Computed values

Task: estimate the evGW0@r²SCAN result for trigonal Al1 Ga1 S1 Se1 (P3m1).
Answer: calculated bandgap 2.45 eV

Q: What does TM give for Cu3Au-type TiIr₃ (at a pressure of 2 GPa)?
A: The calculated bandgap is 0.00 eV.

Measurements on unstrained Ga2 O4 Sr1 (phase not stated) find an optical gap of 4.7 eV (optical absorption).
Task: estimate the PBEsol result for monoclinic Ga2 O4 Sr1 (C2) (at the lattice parameters of SrAl₂O₄).
Answer: calculated bandgap 3.12 eV

Task: estimate the DD-RSH-CAM result for Bi2O2Se (I4/mmm) (+0.5% uniaxial strain along [001]).
Answer: calculated bandgap 1.12 eV

Experimentally, unstrained CdGa2S4 (I-4) has a band gap of 3.44 eV (single crystal, photoelectric measurements).
Task: estimate the r2SCAN result for CdGa2S4 (I-4) (on the lattice of CoGa2S4).
Answer: calculated bandgap 2.89 eV

Task: estimate the rSCAN result for hexagonal Ca1 Li1 P1 (P6₃/mmc).
Answer: calculated bandgap 1.55 eV

Task: estimate the HSE06 result for tetragonal Ag2 Cu1 P1 Se4 (I4̄).
Answer: calculated bandgap 1.44 eV

In the lab, TiNi2Al (Heusler, Fm-3m) shows a band gap of 0 eV (a metal, no gap).
Task: estimate the SCAN result for TiNi2Al (P63/mmc).
Answer: calculated bandgap 0.00 eV

Task: estimate the HSE06 result for orthorhombic Ag2 As1 S3 (Imm2) (remark: doubtful: it relaxed to a cell whose proportions differ from the given one's by over 8%).
Answer: calculated bandgap 0.00 eV

Q: What does evGW0@r²SCAN give for monoclinic Ag1 Au1 Rb2 Se2 (C2/m)?
A: The calculated bandgap is 2.82 eV.

Experiment gives Ag0.5Ga0.5Ge0.5Se2 (alloy, I-42d) a band gap of 1.86 eV.
Task: estimate the HSE06 result for tetragonal Ag1 Ga1 Ge1 Se4 (I4̄).
Answer: calculated bandgap 2.21 eV

Task: estimate the BEEF-vdW result for double perovskite Ba₂ScNbO₆.
Answer: calculated bandgap 2.76 eV

Task: estimate the r2SCAN result for tetragonal Ag1 In1 Se4 Zn2 (I4̄2m).
Answer: calculated bandgap 0.95 eV

Task: estimate the PBEsol result for tetragonal B2 Ba1 Rh2 (I4/mmm).
Answer: calculated bandgap 0.00 eV

Q: What does LDA give for tetragonal Ag3 Au2 (I4/mmm) (at a pressure of 3 GPa)?
A: The calculated bandgap is 0.00 eV.

Task: estimate the rVV10+SOC result for trigonal Hf2 S3 Se3 V1 (P3m1).
Answer: calculated bandgap 0.00 eV

Q: What does HSE06 give for trigonal Cd1 Na2 Te2 (P3m1)?
A: The calculated bandgap is 1.36 eV.

Q: What does r2SCAN give for orthorhombic Mo3 Ta1 (Immm) (shear strain of +4.5% between the [010] and [001] directions)?
A: The calculated bandgap is 0.00 eV.

Task: estimate the PBEsol result for GeSi5C2 (Amm2) (on the lattice of SnSi5C2).
Answer: calculated bandgap 0.00 eV

Q: What does r²SCAN0 give for monoclinic Mg1 O1 S5 V2 (Cm)?
A: The calculated bandgap is 2.50 eV.

As measured, unstrained ZrO2 (tetragonal, P42/nmc) has a band gap of 5.8 eV.
Task: estimate the DD-RSH-CAM+SOC result for t-ZrO₂ (shear strain of +3% between the [100] and [001] directions).
Answer: calculated bandgap 6.81 eV

Task: estimate the CAM-B3LYP result for monoclinic As1 Cs2 Li1 Na3 P1 (Pm).
Answer: calculated bandgap 3.35 eV

Q: What does r2SCAN give for LaCuIn3 (I4mm)?
A: The calculated bandgap is 0.00 eV.

Q: What does r2SCAN give for orthorhombic Mo1 Se8 Ti1 W2 (Pmm2) (shear strain of +0.75% between the [010] and [100] directions)?
A: The calculated bandgap is 0.00 eV.

Q: What does HSE06 give for tetragonal As1 Ga3 P2 (I4̄m2) (at the lattice parameters of Al₃P₂As)?
A: The calculated bandgap is 2.17 eV.

Task: estimate the HSE06 result for rhombohedral La2 Na1 O6 Ta1 (R3).
Answer: calculated bandgap 5.88 eV

Q: What does HSE12s give for Cs2CuCl (Cmcm) (on the lattice of Cs2AgCl)?
A: The calculated bandgap is 0.00 eV.

When Mg1 Mo1 O4 (C2/m) is measured, the band gap is 4.97 eV (single crystal, optical absorption edge).
Q: What does HSE06 give for tetragonal Mg1 Mo1 O4 (I4₁/amd)?
A: The calculated bandgap is 5.20 eV.

Q: What does r²SCAN+D3(BJ)-ATM give for hexagonal Cu1 Sn1 Sr1 (P6₃/mmc)?
A: The calculated bandgap is 0.00 eV.

Q: What does HSE06 give for cubic Cu2 Si1 Ti1 (F4̄3m)?
A: The calculated bandgap is 0.00 eV.

Q: What does HSE06 give for rhombohedral Ba1 C1 N2 (R3̄m) (under biaxial strain of -1% in the (0001) plane)?
A: The calculated bandgap is 4.12 eV.

Q: What does HSE06 give for cubic Au4 Ga3 Hf4 In1 (P4̄3m)?
A: The calculated bandgap is 0.74 eV.